Simulation summary

Within DFT (PBEsol), a sheet of Bi2Te3 is found to have a conduction band minimum below the vacuum level of 4.4 eV.
alpha-O5V2(010) surface (Pmmn, orthorhombic) (5.8 Å thick film) was studied in DFT (PBEsol), where its mean nearest-neighbour distance equals 1.695 Å, its distance between the top and bottom atomic planes of the slab equals 4.382 Å and its minimum nearest-neighbour distance equals 1.591 Å.
alpha-Ga2O3(0001) surface (R-3c, rhombohedral) (13.4 Å thick film) was studied in SevenNet-l3i5 (machine-learned potential), where its surface energy σ equals 0.8 J/m².
Within DFT (PBE), a 2D form of 1T-PtSe2 (P-3m1, trigonal) (thickness of 4 layers) (remark: doubtful) is found to have a density of states N(E) averaged over approximately E_F ± 0.2 eV of 0.174 states/eV per atom.
Within r²SCAN+rVV10, CCr2NNb2(010) surface (P21/m, monoclinic) (9.1 Å thick film) (remark: doubtful: a missing or small moment may come from starting with too little spin, or none) is found to have an electron work function of 4.0 eV.
As5B2In4P (P1, triclinic) was studied in DFT (PBEsol), where its atomic volume equals 22 Å³/atom.
The (010) surface of CrB4 (Pnnm) (5.4 Å film) was studied in DFT (PBEsol), where its electron work function equals 5.9 eV.
Within r2SCAN meta-GGA, ordered In0.8Ga0.2As(010) surface (Imm2, orthorhombic) (10.8 Å thick film) is found to have a computed E_g of 0.9 eV. In the lab, In0.8Ga0.2As (alloy, F-43m) shows a band gap of 0.51 eV (film, 300 K, direct; epitaxial single crystal on (100) GaAs, n = 1e17-1e18 cm-3, electroreflectance).
The (001) surface of TiNbN2 (I41/amd) (8.6 Å film) was studied in DFT (PBE), where its density of states N(E) averaged over approximately E_F ± 0.2 eV equals 0.486 states/eV per atom.
A sheet of SnGeSe2 (P21/m) (1 layer) was studied in DFT-LDA, where its valence band maximum below the vacuum level equals 4.7 eV.
AgCl3Li2(010) surface (Immm, orthorhombic) (7.9 Å thick film) was studied in HSE06 hybrid DFT, where its computed E_g equals 4.6 eV.
A sheet of ZrTiSe2Te2 was studied in DFT (PBE) (remark: doubtful), where its electron work function equals 4.9 eV.
Ag_Cd (site 1 of 2) in CdMgO3Zn (Cm, monoclinic) (Ag doping level: 25%) was studied in HSE06 hybrid DFT (remark: doubtful), where its computed widest band gap in the vicinity of the Fermi level equals 1.072 eV.
Within WC, ordered GaP0.4As0.6(100) surface (Imm2, orthorhombic) (5.9 Å thick film) (remark: doubtful: it includes the strain energy of another functional's geometry) is found to have a surface energy σ of 0.8 J/m².
Within DFT-LDA, Ag substituting for Cd in CdAl2Te4 (I41/amd) (1 in 4) (remark: doubtful: it includes the strain energy of another functional's geometry) is found to have a substitution energy E_sub of 1.0 eV.
Within PET-OMat-S (machine-learned potential), zinc-blende InSb (F-43m) is found to have a polycrystalline shear modulus in the Voigt-Reuss-Hill approximation of 16.39 GPa, a VRH Young's modulus of 42.90 GPa, a C11 of 50.10 GPa, a C12 of 31.17 GPa, a C44 of 23.66 GPa and a Poisson's ratio (Hill) of 0.309. When InSb (F-43m) is measured, the shear modulus is 24.2 GPa (zincblende, isotropic polycrystal average), the Young's modulus is 61.9 GPa (zincblende, isotropic polycrystal average), the C11 is 67.2 GPa (single crystal, 298 K, adiabatic), the C12 is 38 GPa, the C44 is 30.2 GPa (single crystal, 300 K) and the Poisson's ratio is 0.27 (sphalerite).